DFT results

- In2Sn2Te3 (space group R-3m, rhombohedral): r2SCAN spin polarization P of the electric current (P < 0 for minority spin) 0.00 %, lowest Drude plasma frequency in any crystal direction 1.14 eV, plasma frequency maximized over polarization directions 1.19 eV, bulk resistivity times mean free path, ρ0λ 192.8 10⁻¹⁶ Ω m², best-axis ρλ product 174.9 10⁻¹⁶ Ω m², ρλ figure of merit along the least favorable axis 203.2 10⁻¹⁶ Ω m²
- jacobsite (manganous ferrite), temperature: 300, grain: 50: Boltzmann equation in r²SCAN+U (remark: without scattering by spins) orientation-averaged phonon thermal conductivity at room temperature from r²SCAN+U Boltzmann transport calculations 17.48 W/m·K, lattice thermal conductivity along the least conductive direction at room temperature (BTE, r2SCAN+U) 17.48 W/m·K, κL,max/κL,min at room temperature from the r²SCAN+U phonon BTE 1.00, mean phonon thermal conductivity κph at room temperature and 50 nm grain size calculated using r2SCAN with a Hubbard U correction 6.2 W/m·K
- KTaMoO6 (space group P3, trigonal): r2SCAN heat of formation -2.51 eV atom⁻¹
- Cu2BeGeS4 (space group I-42m, tetragonal): strained cells' stresses (r²SCAN) longitudinal modulus M passed to AMSET 147 GPa
- WSb2O6 (space group Fmm2, orthorhombic): HSE06 calculated smallest direct gap 3.46 eV [experimental value: WSb2O6 (P-1): band gap 2.38 eV (nanostructure, UV-vis absorption edge of a suspension)]
- Nb8InSb (space group P4/mmm, tetragonal), (001) surface plane: r2SCAN γ_surf 1.11 J/m^2
- Ba3CaMg5Bi6 (space group Cm, monoclinic): r2SCAN volume per atom 35.0 A^3/atom
- SrBiScHfO6 (space group Pc, monoclinic): r2SCAN magnetic moment per atom 0.00 μB/atom
- Na4PtIn (space group P6_3/mmc, hexagonal): r2SCAN heat of formation -0.20 eV atom⁻¹
- Sc2NbB5 (space group Cmcm), (131) surface: r2SCAN WF 3.83 eV
- Mg2Si5O12 (space group P2/c): HSE06 calculated smallest direct gap 6.96 eV
- AgCuIn2S4 (space group R3m, rhombohedral): ensemble Monte Carlo (on r²SCAN's valleys corrected by HSE06) (remark: with imaginary phonons left out, with the atoms held under strain, still rising where the simulation ends) maximum electron drift velocity 0.97 10⁷ cm/s
- SnONH (space group P2_1/m, monoclinic): HSE06+D3 calculated smallest direct gap 3.40 eV, theoretical density 5.62 g/cm³, energy above the lowest-energy combination of other phases 58 meV/atom
- Zr3N2 (space group R-3m, rhombohedral): PBEsol heat of formation -1.57 eV atom⁻¹
- Co2Pt (space group Immm, orthorhombic), double counting: fixed, bands: r2scan, kelvin: 600: r²SCAN+DMFT at 600 K with a fixed double counting change in resistivity ρ on lowering the assumed scattering rate from Γ to Γ/10 35 %, κe(600 K) from paramagnetic DMFT 44.3 W/m·K
- GeSiAs2 (space group Cm, monoclinic): HSE06 with spin-orbit coupling where it matters, at 300 K density of states effective mass for electrons mde with the HSE06 hybrid functional 0.83 m_e
- B4AsP3 (space group P-43m, cubic): HSE06 magnetic moment per atom 0.00 μB/atom
- KCu3O2 (space group P-3m1, trigonal), (10-10) surface plane: r²SCAN+rVV10 γ_surf 0.51 J/m^2
- Ag2ZnSiTe4 (space group I-4), temperature: 300: r²SCAN+rVV10 largest eigenvalue of κ_lat (r2SCAN, phonon BTE, T = 300 K) 1.05 W/m·K, κL (avg., isotopically pure, 300 K, r2SCAN-BTE) 1.04 W/m·K, four-phonon scattering fraction for heat-carrying modes at room temperature from the Boltzmann transport equation with r2SCAN 26.6 %, phonon mean free path at which the normalized cumulative κL reaches 0.5 (BTE with r2SCAN, T = 300 K) 39.2 nm, κph,a (300 K, r2SCAN BTE) 1.05 W/m·K, κ_lat,b (300 K, BTE, r2SCAN) 1.05 W/m·K
- CdGa2GeN4 (space group I-42m), temperature: 300: Boltzmann equation in PET-MAD, on a structure that the potential relaxed and DFT didn't isotropic average of the lattice thermal conductivity κl at room temperature from MLP-based BTE calculations 44.69 W/m·K, largest principal value of the lattice thermal conductivity tensor at room temperature (machine learning interatomic potential, phonon BTE) 45.70 W/m·K, lattice thermal conductivity along the least conductive direction at room temperature (BTE, machine-learned potential) 42.66 W/m·K, anisotropy factor κ_lat(max)/κ_lat(min) at room temperature from the BTE with MLIP force constants 1.07, MLIP-BTE average κ_lat at room temperature with no isotope scattering 49.74 W/m·K, average phonon linewidth as a percentage of frequency at room temperature from a BTE calculation with a machine learning potential (MLP) 0.35 %
- Li3CaSi8 (space group P-3m1, trigonal): r2SCAN bulk modulus B0 47 GPa
- Ta4C3S2 (space group R3m, rhombohedral): r2SCAN heat of formation -0.88 eV atom⁻¹
- CaBeAlSiSb (space group P3m1, trigonal): r2SCAN G-modulus 34 GPa, Young's modulus E 87 GPa
- Mg3Rh4Al (space group R-3m, rhombohedral): phonons alone in r²SCAN, at 300 K r2SCAN electron mean free path at room temperature, including any spin-orbit correction 21.3 nm, resistivity due to electron-phonon scattering at room temperature 4.62 micro-ohm cm